Computed values

CoPt2Y2 (Immm, #71), at a pressure of 15 GPa
functional: PBEsol
volume per atom: 17.5 Å³ per atom

CrMo2S2Se4 (P3m1, #156)
functional: r2SCAN+rVV10
remark: not the ground state; doubtful
volume per atom: 19.7 Å³ per atom

Cr4Al11 (P-1), +2.4% uniaxial strain along [100]
functional: PBEsol
volume per atom: 14.6 Å³ per atom

AlInBSb3 (P1, #1), Cm chemical order, 71% hetero-pairs
functional: LDA
volume per atom: 25.8 Å³ per atom

Cr2Sr3S8 (R-3m, #166)
functional: PBEsol
volume per atom: 22.5 Å³ per atom

GaZnPdIr2FeTi2 (I212121, #24), uniaxially strained by -1.2% along [100]
functional: PBEsol
volume per atom: 13.6 Å³ per atom

Cu2Au2O3 (I41/amd, #141)
functional: r2SCAN
volume per atom: 13.4 Å³ per atom

NiPd4 (R-3m, #166), spin polarization neglected
functional: PBEsol
volume per atom: 13.8 Å³ per atom

Cu4Al3 (I4/mmm, #139), uniaxially strained by +1% along [001]
functional: SevenNet-0 (machine-learned potential)
volume per atom: 13.2 Å³ per atom

xenon (P63/mmc, #194)
functional: HSE06+D3
remark: doubtful: two programs disagree under rVV10
volume per atom: 71.8 Å³ per atom

PbTa3 (I-42m, #121)
functional: HSE06
volume per atom: 19.9 Å³ per atom

WMo2V8Hf (P3m1, #156), at a pressure of 10 GPa
functional: PBEsol
volume per atom: 13.7 Å³ per atom

Cu5Ag3 (P2/m, #10), biaxial ε∥ = +1.5%, (001) plane
functional: PET-OMat-S (machine-learned potential)
volume per atom: 14.3 Å³ per atom

chalcopyrite silver aluminum sulfide, biaxial ε∥ = +1%, (100) plane
functional: AM05
volume per atom: 21.0 Å³ per atom
experiment: unstrained AgAlS2 (I-42d): volume 20.80 Å³/atom (diffraction)

PbCrF6 (Fm-3m)
functional: PBEsol
volume per atom: 19.2 Å³ per atom

Tl4CdP4Se (R3m, #160), uniaxially strained by +3.6% along [1-100]
functional: PBEsol
volume per atom: 27.8 Å³ per atom

Cu6Rh (R-3m, #166)
functional: r2SCAN
volume per atom: 11.9 Å³ per atom

BaAs3 (C2/m, #12), uniaxially strained by -2% along [001]
functional: AM05
volume per atom: 27.3 Å³ per atom

Y3ScGeBiS2 (Pm)
functional: optB88-vdW
volume per atom: 24.0 Å³ per atom

ordered Sr2Zn0.5Cd0.5Si2OS6 (P-4, #81)
functional: HSE06
volume per atom: 23.1 Å³ per atom

Co4TaSi5 (P4/mmm, #123)
functional: PBEsol
volume per atom: 11.3 Å³ per atom

InCs3Br6 (Fm-3m, #225)
functional: MACE-MPA-0+D3(BJ) (machine-learned potential)
volume per atom: 43.6 Å³ per atom

mercury selenide (I-43m, #217)
functional: r2SCAN+rVV10
volume per atom: 37.4 Å³ per atom
experiment: HgSe (F-43m): volume 28.07 Å³/atom (diffraction)

hafnium germanate (Cm, #8)
functional: LAK
volume per atom: 12.9 Å³ per atom
experiment: HfGeO4 (I41/a): volume 10.34 Å³/atom (diffraction)